First-principles data

Compound; Symmetry; Case; expt.; Theory; Remark; Result
HfMoN2; P-6m2; -; -; PET-OMat-S (machine-learned potential); -; "shear modulus (Hill average) 124.9 GPa; Young's modulus (Hill average) 327.2 GPa; elastic constant C11 439.5 GPa; elastic constant C12 185.3 GPa; elastic constant C13 208.2 GPa; elastic constant C33 505.2 GPa"
Sc2LaN3; P-3m1, trigonal; -; -; PBEsol; -; "shear modulus (Hill average) 109.0 GPa; Young's modulus (Hill average) 269.5 GPa; elastic constant C11 289.8 GPa; elastic constant C12 95.37 GPa; elastic constant C13 99.41 GPa; elastic constant C33 374.0 GPa"
Zn2NbZr; Amm2, orthorhombic; -; -; PET-OMat-S (machine-learned potential); -; "shear modulus (Hill average) 37.79 GPa; Young's modulus (Hill average) 101.7 GPa; Poisson's ratio (Hill average) 0.345; longitudinal speed of sound in a polycrystal 4.658 km/s; transverse speed of sound in a polycrystal 2.263 km/s; elastic Debye temperature 290.4 K"
ordered ZrAs1.25P0.75; Pm, monoclinic; -; -; PET-OMAD-S (machine-learned potential); -; "shear modulus (Hill average) 75.41 GPa; Young's modulus (Hill average) 186.8 GPa"
ordered HgSnS1.5Te0.5; Pmmm, orthorhombic; -; -; PET-OMat-S (machine-learned potential); -; "shear modulus (Hill average) 19.37 GPa; Young's modulus (Hill average) 51.57 GPa"
Al2LaYO6; P-3m1, trigonal; -; -; MACE-MPA-0+D3(BJ) (machine-learned potential); -; "shear modulus (Hill average) 50.65 GPa; Young's modulus (Hill average) 136.9 GPa; elastic constant C11 169.7 GPa; elastic constant C12 129.4 GPa; elastic constant C13 138.1 GPa; elastic constant C33 279.7 GPa"
MoCoSi; P-62m; -; -; MACE-MPA-0 (machine-learned potential); -; "shear modulus (Hill average) 108.7 GPa; Young's modulus (Hill average) 286.4 GPa; elastic constant C11 372.8 GPa; elastic constant C12 159.2 GPa; elastic constant C13 238.4 GPa; elastic constant C33 349.9 GPa"
Ti5SiN8; F-43m, cubic; -; -; SevenNet-0+D3(BJ) (machine-learned potential); -; "shear modulus (Hill average) 88.23 GPa; Young's modulus (Hill average) 236.1 GPa; elastic constant C11 340.7 GPa; elastic constant C12 194.2 GPa; elastic constant C44 99.88 GPa; Poisson's ratio (Hill average) 0.338"
trigonal Se; P3121, trigonal; -; shear modulus 6.6 GPa (trigonal gray, polycrystal), Young's modulus 23.4 GPa (trigonal, isotropic value calculated from elastic data), C11 18.7 GPa (hexagonal, single crystal, 300 K), C12 6.6 GPa (single crystal), C13 26.2 GPa (hexagonal, single crystal, 300 K), C33 83.6 GPa (at room temperature, on a single crystal); PET-MAD-S 1.6 (machine-learned potential); -; "shear modulus (Hill average) 4.65 GPa; Young's modulus (Hill average) 11.63 GPa; elastic constant C11 6.43 GPa; elastic constant C12 2.10 GPa; elastic constant C13 6.34 GPa; elastic constant C33 59.45 GPa"
zinc-blende CdSe; F-43m, cubic; -; "CdSe (F-43m): Young's modulus 53 GPa (film, on GaSb (211)B substrate, nanoindentation); CdSe (P63mc): shear modulus 15 GPa (polycrystal, 298 K), Poisson's ratio 0.37"; SevenNet-0 (machine-learned potential); -; "shear modulus (Hill average) 12.88 GPa; Young's modulus (Hill average) 35.28 GPa; elastic constant C11 55.58 GPa; elastic constant C12 39.68 GPa; elastic constant C44 17.81 GPa; Poisson's ratio (Hill average) 0.369"
SnZnN2; P-4m2, tetragonal; -; -; PBE; doubtful; "shear modulus (Hill average) 64.22 GPa; Young's modulus (Hill average) 166.1 GPa; elastic constant C11 254.8 GPa; elastic constant C12 55.23 GPa; elastic constant C13 106.4 GPa; elastic constant C33 167.5 GPa"
ZrMoN2; P-6m2; -; -; PET-OMat-S (machine-learned potential); -; "shear modulus (Hill average) 82.98 GPa; Young's modulus (Hill average) 222.3 GPa; elastic constant C11 352.3 GPa; elastic constant C12 241.9 GPa; elastic constant C13 111.7 GPa; elastic constant C33 442.4 GPa"
FeCo2Ni; P4/mmm; -; -; PET-OMat-S (machine-learned potential); -; "shear modulus (Hill average) 82.69 GPa; Young's modulus (Hill average) 214.1 GPa; elastic constant C11 235.9 GPa; elastic constant C12 150.4 GPa; elastic constant C13 144.3 GPa; elastic constant C33 216.8 GPa"
Na2GaAlO4; Pc; -; -; SevenNet-0 (machine-learned potential); -; "shear modulus (Hill average) 36.25 GPa; Young's modulus (Hill average) 93.61 GPa"
rock-salt ZnO; Fm-3m, cubic; -; "ZnO (P63mc): Young's modulus 119 GPa (ceramic, 298 K, 0.5% porosity); ZnO (wurtzite, P63mc): shear modulus 43 GPa (Voigt average from measured single-crystal stiffnesses)"; PBE+U; -; "shear modulus (Hill average) 64.08 GPa; Young's modulus (Hill average) 170.7 GPa; elastic constant C11 227.0 GPa; elastic constant C12 139.9 GPa; elastic constant C44 83.08 GPa"
FeReB8; C2/m, monoclinic; -; -; PET-OMat-S (machine-learned potential); -; "shear modulus (Hill average) 187.7 GPa; Young's modulus (Hill average) 456.7 GPa; Poisson's ratio (Hill average) 0.216; longitudinal speed of sound in a polycrystal 8.662 km/s; transverse speed of sound in a polycrystal 5.210 km/s; elastic Debye temperature 861.8 K"
TeMoO6; P4mm, tetragonal; -; -; SevenNet-0 (machine-learned potential); -; "shear modulus (Hill average) 89.28 GPa; Young's modulus (Hill average) 222.8 GPa; elastic constant C11 294.0 GPa; elastic constant C12 175.7 GPa; elastic constant C13 36.39 GPa; elastic constant C33 271.7 GPa"
CdI2-type MgBr2; -; -; -; PBE+D4; -; "shear modulus (Hill average) 11.02 GPa; Young's modulus (Hill average) 27.80 GPa; elastic constant C11 60.36 GPa; elastic constant C12 16.55 GPa; elastic constant C13 6.33 GPa"
ordered BiIn0.5Ga0.5O3; P-6m2, hexagonal; -; -; MACE-MPA-0 (machine-learned potential); -; "shear modulus (Hill average) 44.76 GPa; Young's modulus (Hill average) 120.8 GPa; elastic constant C11 174.7 GPa; elastic constant C12 110.4 GPa; elastic constant C13 113.1 GPa; elastic constant C33 188.1 GPa"
ordered In0.4Al0.6P0.4As0.6; R3m, rhombohedral; -; -; GFN1-xTB (tight binding); -; "shear modulus (Hill average) 13.00 GPa; Young's modulus (Hill average) 36.54 GPa; elastic constant C11 94.92 GPa; elastic constant C12 49.32 GPa; elastic constant C13 43.56 GPa; elastic constant C33 115.3 GPa"
AlGaInP3; P3m1, trigonal; -; -; PET-MAD-S 1.6 (machine-learned potential); -; "shear modulus (Hill average) 40.74 GPa; Young's modulus (Hill average) 103.2 GPa; elastic constant C11 134.1 GPa; elastic constant C12 46.28 GPa; elastic constant C13 37.09 GPa; elastic constant C33 153.3 GPa"
CdZn2STe2; Cm; -; -; PBEsol; -; "shear modulus (Hill average) 21.96 GPa; Young's modulus (Hill average) 57.89 GPa; Poisson's ratio (Hill average) 0.318; longitudinal speed of sound in a polycrystal 3.855 km/s; transverse speed of sound in a polycrystal 1.992 km/s"
NaBiS2; R-3m; at 4.5 GPa; -; PBEsol; -; "shear modulus (Hill average) 33.25 GPa; Young's modulus (Hill average) 85.08 GPa; elastic constant C11 119.9 GPa; elastic constant C12 40.78 GPa; elastic constant C13 46.64 GPa"
Sr; Im-3m, cubic; -; "Sr (Fm-3m): Poisson's ratio 0.284; Sr (α (A1), Fm-3m): Young's modulus 15.7 GPa (298 K); Sr (α (fcc), Fm-3m): shear modulus 6.2 GPa"; PET-OMAD-S (machine-learned potential); -; "shear modulus (Hill average) 8.05 GPa; Young's modulus (Hill average) 19.62 GPa; energy relative to the fcc structure 5.16 meV/atom; Poisson's ratio (Hill average) 0.218"